Q: What does PET-MAD-S 1.6 (machine-learned potential) give for orthorhombic C1 N3 Zr4 [Cmmm]?
A: The volume is 12 Å³ per atom.

Q: What does r2SCAN give for orthorhombic PtCu$_{5}$ intermetallic [Cmmm] (uniaxial [001] strain of +1%)?
A: The volume is 12 Å³ per atom.

Q: What does PBE give for monoclinic Hf1 O8 Si3 [C2/m]?
A: The volume is 9 Å³ per atom.

Task: estimate the PBE result for monoclinic MnFe$_{3}$ intermetallic [C2/m] (remark: doubtful).
Answer: volume 11 Å³ per atom

Task: estimate the r2SCAN result for tetragonal lead tin selenide (Pb$_{4}$SnSe$_{5}$) [I4/mmm].
Answer: volume 29 Å³ per atom

Experiment gives MgI2 (P-3m1) a volume of 34.18 Å³/atom (150 K, diffraction).
Q: What does PBEsol+D3 give for hexagonal magnesium iodide (MgI$_{2}$) [P6$_{3}$mc]?
A: The volume is 33 Å³ per atom.

Task: estimate the PET-OMAD-S (machine-learned potential) result for Ta2NbC3 [Immm].
Answer: volume 11 Å³ per atom

Q: What does PET-MAD-S 1.6 (machine-learned potential) give for monoclinic hafnium molybdenum nitride (HfMo$_{2}$N$_{3}$) [C2/m] ((010)-plane biaxial strain: +0.8%)?
A: The volume is 11 Å³ per atom.

Q: What does PET-OMAD-S (machine-learned potential) give for Zr2CN [P4/mmm] (P4/mmm order with 22% unlike pairs)?
A: The volume is 12 Å³ per atom.

Q: What does GFN1-xTB (tight binding) give for monoclinic Ge1 N4 Si2 [Pm] (under an applied pressure of 3 GPa)?
A: The volume is 12 Å³ per atom.

Q: What does PBEsol give for rhombohedral cadmium tin sulfide (CdSnS$_{3}$) [R32]?
A: The volume is 22 Å³ per atom.

Q: What does PET-MAD-S 1.6+D3(BJ) (machine-learned potential) give for trigonal Ge1 S1 Se3 Sn1 [P3m1] (uniaxial [1$\bar{1}$00] strain of -1%)?
A: The volume is 24 Å³ per atom.